formula, symmetry, case, method, calculated lowest direct band-gap energy E_dir [eV], measured
SrLaGaO4, I4mm, +0.5% biaxial strain in the (110) plane, HSE06@PBE, 5.434, -
Ga₂CS, P3m1, -, GW (G0W0 from PBE), 2.188, -
B4 magnesium sulfide, -, -, DFT-PBEsol, 3.309, -
Cs2MgH2F2, I4/mmm, -1.5% uniaxial strain along [001], DFT-PBEsol, 3.664, -
TaSbO₅, Pm, "-4.5% biaxial strain in the (001) plane, other dimensions held", RPBE, 2.761, -
CaGeCl₄, P4/nmm, -, DFT-HSE06, 4.313, -
ordered AlP₀.₅As₀.₅, R3m, -, PW91, 2.115, -
BaPbZr2O6, P4/mmm, -, PBE0@PBE, 5.594, -
Ba2H3NO6, P-62m, +1% uniaxial strain along [0001], PBE+D4, 2.697, -
cubic PbTiO3, Pm-3m, started as Pm-3m, PBE0, 3.455, -
ordered In₀.₅Ga₀.₅N, P4̄m2, -, DFT-PBE, 0.202, "In0.5Ga0.5N (alloy, wurtzite, P63mc): band gap 1.75 eV (film, 295 K, optical absorption)"
rock salt silver bromide, Fm3̄m, at 6 GPa, GW (G0W0 from PBE), 4.087, "AgBr (phase not stated) at ambient pressure: smallest direct gap 4.44 eV (4.2 K, exciton peak plus binding energy, optical absorption)"